First-principles data

SevenNet-l3i5 (machine-learned potential) run on orthorhombic MoFe2B4 (001) surface (space group No. 71), 18.8 Å slab finished: surface energy = 2.40 J/m²
PBEsol run on SrIn2SbP (space group P63mc), (11-20) surface, 6.6 Å film (remark: doubtful: it includes the strain energy of another functional's geometry) finished: surface energy = 0.69 J/m²
PET-OMat-S (machine-learned potential) run on trigonal GeSiC (11-20) surface (space group No. 156), 5.0 Å slab finished: surface energy = 1.14 J/m²
WC run on hexagonal ordered Hf0.5Zr0.5N (11-20) surface (space group No. 187), 4.8 Å slab (remark: doubtful: it includes the strain energy of another functional's geometry) finished: surface energy = 2.88 J/m²
r²SCAN run on cubic sodium (001) surface (space group No. 223), 14.1 Å slab (remark: doubtful: it includes the strain energy of another functional's geometry) finished: surface energy = 0.24 J/m² [lab value: Na (Im-3m): mean surface energy = 0.234 J/m² (estimated from the liquid's surface energy at the melting point)]
PBEsol+D3(BJ) run on rhombohedral ordered Mg0.2Zn0.8S (11-20) surface (space group No. 160), 5.7 Å slab (remark: doubtful: it includes the strain energy of another functional's geometry) finished: surface energy = 0.92 J/m²
revPBE run on Hf2S (space group P63/mmc), (10-10) surface, 5.9 Å film (remark: doubtful: it includes the strain energy of another functional's geometry) finished: surface energy = 1.99 J/m²
LDA run on orthorhombic iron diarsenide (100) surface (space group No. 58), 10.5 Å slab (remark: doubtful: it includes the strain energy of another functional's geometry) finished: surface energy = 2.47 J/m²
rSCAN run on Ga3AlPAs3 (space group Cm), (010) surface, 9.9 Å film (remark: doubtful: it includes the strain energy of another functional's geometry) finished: surface energy = 0.79 J/m²
PET-OMat-S (machine-learned potential) run on rhombohedral RuIrSi4 (11-20) surface (space group No. 166), 4.0 Å slab finished: surface energy = 1.24 J/m²
AM05 run on fluorite-type cobalt disilicide (111) surface (space group No. 225), 9.2 Å slab (remark: doubtful: it includes the strain energy of another functional's geometry) finished: surface energy = 1.84 J/m²
vdW-DF-C09 run on tetragonal TiMoN (110) surface (space group No. 109), 7.4 Å slab (remark: doubtful: it includes the strain energy of another functional's geometry) finished: surface energy = 3.36 J/m²
PBE run on BiPd (space group P63/mmc), (10-10) surface, 14.7 Å film (remark: doubtful: it includes the strain energy of another functional's geometry) finished: surface energy = 0.66 J/m²
MS2 run on monoclinic Ge3SSeTe (010) surface (space group No. 8), 10.0 Å slab (remark: doubtful: it includes the strain energy of another functional's geometry) finished: surface energy = 0.30 J/m²
rev-vdW-DF2 run on rhombohedral LaY (11-20) surface (space group No. 160), 3.7 Å slab (remark: doubtful: it includes the strain energy of another functional's geometry) finished: surface energy = 1.11 J/m²
MACE-MPA-0 (machine-learned potential) run on trigonal CoIr2 (0001) surface (space group No. 164), 6.4 Å slab finished: surface energy = 1.86 J/m²